{"compound": "Sc₂InGaN₄", "space_group": "Cmmm, No. 65", "method": "SevenNet-l3i5 (machine-learned potential)", "V/N [Å^3/atom]": 11.5}
{"compound": "Ga₂SeS", "system": "ultrathin sheet", "method": "HSE06", "remark": "doubtful", "ionisation energy [eV]": 6.73}
{"compound": "cubic LaAlO3", "space_group": "Pm-3m", "system": "+4.5% biaxial strain in the (111) plane", "method": "HSE06", "theoretical smallest valence-to-conduction band gap at the same k-point [eV]": 4.613, "experiment": "unstrained LaAlO3 (perovskite, R-3c): band gap = 5.6 eV"}
{"compound": "Fe₂Pt₃Co₃", "space_group": "P4mm, No. 99", "system": "+1.6% biaxial strain in the (001) plane", "method": "PBEsol", "near-Fermi-level density of states (DOS, window half-width ≈ 0.2 eV) [states/eV per atom]": 0.887, "spin polarization near the Fermi level [%]": -41.69, "maximum spin magnetic moment on a single atom [Bohr magnetons]": 2.918, "⟨σ_∥⟩ (tension positive) [GPa]": 4.270}
{"compound": "Cd2Zr2P3Cl3", "space_group": "C2/m", "method": "HSE06@PBE", "theoretical band-gap energy [eV]": 1.61}
{"compound": "SnGe₁₅", "space_group": "P3m1, No. 156", "method": "r2SCAN", "length of lattice vector a [Å]": 4.038, "lattice constant c [Å]": 26.70, "density [g/cc]": 5.320, "average nearest-neighbor distance [Å]": 2.473}
{"compound": "ottemannite Sn2S3", "space_group": "Pnma", "method": "rVV10", "theoretical band-gap energy [eV]": 0.50, "experiment": "band gap = 1.1 eV (single crystal, 300 K, indirect, XPS and IPES)"}
{"compound": "Mo₃TiS₈", "space_group": "P6̄m2, No. 187", "method": "LDA", "near-Fermi-level density of states (DOS, window half-width ≈ 0.4 eV) [states/eV per atom]": 0.152}
{"compound": "SnWO₅", "space_group": "Pm, No. 6", "method": "SevenNet-l3i5 (machine-learned potential)", "remark": "without LO-TO splitting", "highest Γ-point phonon frequency [cm-1]": 848}
{"compound": "cubic perovskite SrZrO₃", "method": "PBEsol", "theoretical smallest valence-to-conduction band gap at the same k-point [eV]": 3.581}
{"compound": "SrCaZrCrO₆", "space_group": "Pmmm, No. 47", "method": "PBEsol", "E_f [eV/atom]": -2.86}
{"compound": "Ge₅Si", "space_group": "Imm2, No. 44", "system": "-1% uniaxial strain along [100]", "method": "LDA", "V/N [Å^3/atom]": 21.3}
{"compound": "antifluorite Li₂Te", "system": "+2.25% uniaxial strain along [001], other dimensions held", "method": "rSCAN", "E_strain [meV/atom]": 1.624, "stress along the uniaxial loading direction (positive for tension) [GPa]": 1.049}
{"compound": "GeSi3C3Sn", "space_group": "P3m1", "method": "PBEsol", "near-Fermi-level density of states (DOS, window half-width ≈ 0.2 eV) [states/eV per atom]": 0.154}
{"compound": "NbSiC₂", "space_group": "P3m1, No. 156", "system": "+2% biaxial strain in the (0001) plane", "method": "LAK", "theoretical band-gap energy [eV]": 0.00}
{"compound": "β-tridymite SiO₂", "space_group": "P6₃/mmc, No. 194", "system": "+1% biaxial strain in the (0001) plane", "method": "PBEsol", "out-of-plane strain ε_⊥ for the (0001) orientation [%]": -0.728}
{"compound": "Li₂O", "space_group": "Pn3̄m, No. 224", "method": "RPBE", "remark": "without LO-TO splitting", "highest Γ-point phonon frequency [cm-1]": 716, "experiment": "Li2O (antifluorite, Fm-3m): highest zone-centre phonon = 520 cm⁻¹ (powder, Raman spectroscopy)"}
{"compound": "MgCdSn₂O₆", "space_group": "R3, No. 146", "system": "at 10 GPa", "method": "PBEsol", "length of lattice vector a [Å]": 5.324, "lattice constant c [Å]": 13.93, "density [g/cc]": 6.851, "average nearest-neighbor distance [Å]": 2.035, "shortest bond length from O to its first coordination sphere [Å]": 2.017, "distance from O to its farthest first-shell neighbor [Å]": 2.157}
{"compound": "Sc₂O₃", "space_group": "Pbcn, No. 60", "method": "PBEsol", "theoretical band-gap energy [eV]": 3.61, "experiment": "Sc2O3 (Ia-3): band gap = 5.9 eV (single crystal)"}
{"compound": "Ge₂Sn₃Si₃", "space_group": "R3m, No. 160", "system": "at 1.5 GPa", "method": "PBEsol", "DOS(E_F) [states/eV per atom]": 0.038}
{"compound": "ZrTi₃Si₂Ge₂", "space_group": "Pm, No. 6", "method": "revPBE", "near-Fermi-level density of states (DOS, window half-width ≈ 0.2 eV) [states/eV per atom]": 0.319}
{"compound": "AuCuCd2Pb2", "space_group": "F222", "system": "+3% uniaxial strain along [001], other dimensions held", "method": "PBE", "remark": "doubtful", "stress along the uniaxial loading direction (positive for tension) [GPa]": 1.806}
{"compound": "monoclinic Li₂TiO₃", "method": "PBEsol", "theoretical band-gap energy [eV]": 3.07}
{"compound": "In2GaAlAs4", "space_group": "Pmm2", "method": "PBE", "remark": "doubtful: the gap is so narrow that the bands may be crossed or inverted", "theoretical smallest valence-to-conduction band gap at the same k-point [eV]": 0.084}
{"compound": "InZnSiN₃", "space_group": "Cc, No. 9", "method": "PBEsol", "m_e* [m0]": 0.23}
{"compound": "K₂SeBr₆", "space_group": "Fm3̄m, No. 225", "system": "-2% uniaxial strain along [111]", "method": "r2SCAN", "V/N [Å^3/atom]": 31.8, "experiment": "unstrained K2SeBr6 (Fm-3m): volume = 30.91 Å³/atom (diffraction)"}
{"compound": "HgCd₂S₂Se", "space_group": "Imm2, No. 44", "system": "on the lattice of HgZn2S2Se", "method": "HSE06@PBE", "theoretical smallest valence-to-conduction band gap at the same k-point [eV]": 1.458}
{"compound": "GeSi5N8", "space_group": "I-4", "method": "vdW-DF-cx", "theoretical smallest valence-to-conduction band gap at the same k-point [eV]": 3.802}
{"compound": "In₂Ga₃As₅", "space_group": "I4̄m2, No. 119", "system": "+2.25% uniaxial strain along [110], other dimensions held", "method": "PBEsol", "E_strain [meV/atom]": 3.559, "stress along the uniaxial loading direction (positive for tension) [GPa]": 2.035}
{"compound": "Mg₃P₂", "space_group": "Pn3̄m, No. 224", "system": "-1.5% biaxial strain in the (111) plane", "method": "PBE", "theoretical smallest valence-to-conduction band gap at the same k-point [eV]": 1.095, "experiment": "unstrained Mg3P2 (Ia-3): band gap = 1.6 eV (approximate value)"}
{"compound": "Hf2ZrSnSe8", "space_group": "I-42m", "method": "optB88-vdW", "m_e* [m0]": 0.62}
{"compound": "LiBO₂", "space_group": "P2₁/c, No. 14", "system": "-1.5% uniaxial strain along [001]", "method": "PBEsol", "m_e* [m0]": 0.62}